DFT results

Ca4Au2S [P21/m]; DFT (PBEsol); DOS within ~0.4 eV of EF 0.555 states/eV per atom
V2CaO4 [Cmcm, No. 63]; r2SCAN meta-GGA (remark: not the ground state; doubtful); DOS within ~0.4 eV of EF 0.476 states/eV per atom; isotropic Poisson ratio (VRH) 0.264; speed of sound (longitudinal, polycrystalline) 8.824 km/s; speed of sound (shear waves, polycrystal) 4.998 km/s; elastic-constant Debye temperature TD 766.9 K
Os2Au5Si [Pbam]; HISS; DOS within ~0.4 eV of EF 0.397 states/eV per atom
Ti3GeN2 [P6_3/mmc, No. 194]; AM05+SOC; DOS within ~0.4 eV of EF 0.457 states/eV per atom
Sn2Os [Fmmm, No. 69]; BEEF-vdW; DOS within ~0.4 eV of EF 0.691 states/eV per atom
Cu3Cr [I4/mmm, No. 139], on the lattice of CrAu3; HSE06 hybrid DFT; DOS within ~0.4 eV of EF 0.266 states/eV per atom; highest spin moment of any atom 4.208 Bohr magnetons
Cd8NbMn3 [P3m1, No. 156], at 10 GPa; r2SCAN meta-GGA; DOS within ~0.4 eV of EF 0.421 states/eV per atom; degree of spin polarisation around EF -13.84 %; highest spin moment of any atom 4.131 Bohr magnetons
Pd9V7 [I4/mmm, No. 139], on the lattice of Mn7Pd9; HISS; DOS within ~0.4 eV of EF 0.523 states/eV per atom
BiSb3S3 [R-3m, No. 166], +2% biaxial strain in the (0001) plane, other dimensions held; rVV10; DOS within ~0.4 eV of EF 0.125 states/eV per atom; strain energy Es 8.009 meV atom⁻¹; average in-plane stress (tensile positive) 2.192 GPa
Sn2VTiS8 [P2/m, No. 10], +2% biaxial strain in the (001) plane; r2SCAN+D3(BJ); DOS within ~0.4 eV of EF 0.280 states/eV per atom; degree of spin polarisation around EF 58.69 %; highest spin moment of any atom 1.146 Bohr magnetons; strain energy Es 4.185 meV atom⁻¹; average in-plane stress (tensile positive) 1.645 GPa
Pb2Ta [Fddd, No. 70], +2% uniaxial strain along [010]; OFR2; DOS within ~0.4 eV of EF 0.555 states/eV per atom
Cu4Zr6ScY [Amm2, No. 38]; DFT (PBEsol) (remark: doubtful: it relaxed to a cell whose proportions differ from the given one's by over 8%); DOS within ~0.4 eV of EF 0.892 states/eV per atom; energy relative to the I4mm ordering -0.304 meV atom⁻¹
AlRh2Fe [P4/mmm, No. 123], spins up-up-down; DFT (PBEsol); DOS within ~0.4 eV of EF 0.856 states/eV per atom; degree of spin polarisation around EF -24.89 %; highest spin moment of any atom 3.181 Bohr magnetons; energy difference E − E(ferromagnetic start) 90.50 meV per Fe atom
GaPd8Fe2 [C2/m, No. 12]; PBEsol+SOC; DOS within ~0.4 eV of EF 0.758 states/eV per atom; highest spin moment of any atom 3.134 Bohr magnetons; magnitude of the largest atomic orbital magnetic moment 0.057 Bohr magnetons
Pd2NpSi2 [I4/mmm, No. 139]; r2SCAN meta-GGA; DOS within ~0.4 eV of EF 0.791 states/eV per atom; highest spin moment of any atom 3.669 Bohr magnetons
Nb2CrHfC4 [C2/m, No. 12], spins alternating (001) planes; r2SCAN meta-GGA; DOS within ~0.4 eV of EF 0.315 states/eV per atom; highest spin moment of any atom 2.394 Bohr magnetons
AlFe2B2 MAB phase, spins up-up-down; r2SCAN meta-GGA; DOS within ~0.4 eV of EF 0.392 states/eV per atom; degree of spin polarisation around EF 8.60 %; highest spin moment of any atom 1.681 Bohr magnetons; vs lab value: AlFe2B2 (orthorhombic AlFe2B2 type, Cmmm): ordered moment 1.4 μB (for Fe, neutron powder diffraction)
Co6LiZnGa4 [I4/mmm], +0.5% biaxial strain in the (100) plane; DFT-LDA; DOS within ~0.4 eV of EF 0.964 states/eV per atom
Ti5TaRu6 [Cmmm], on the lattice of Ti5TaCo6; BEEF-vdW; DOS within ~0.4 eV of EF 0.433 states/eV per atom
CoYCa [Cmcm, No. 63], no spin; MS0; DOS within ~0.4 eV of EF 0.977 states/eV per atom
VTi3SiC2 [Cmcm, No. 63]; vdW-DF3-opt2; DOS within ~0.4 eV of EF 0.458 states/eV per atom
CrAgTe4 [P2/m]; HSE06 hybrid DFT; DOS within ~0.4 eV of EF 0.269 states/eV per atom; highest spin moment of any atom 3.236 Bohr magnetons
copper manganite [Fd-3m, No. 227], spins parallel; WC; DOS within ~0.4 eV of EF 0.404 states/eV per atom; degree of spin polarisation around EF -81.64 %; highest spin moment of any atom 2.106 Bohr magnetons
ReMoS2Te2 [Imm2, No. 44], -0.8% biaxial strain in the (001) plane; rev-vdW-DF2; DOS within ~0.4 eV of EF 0.414 states/eV per atom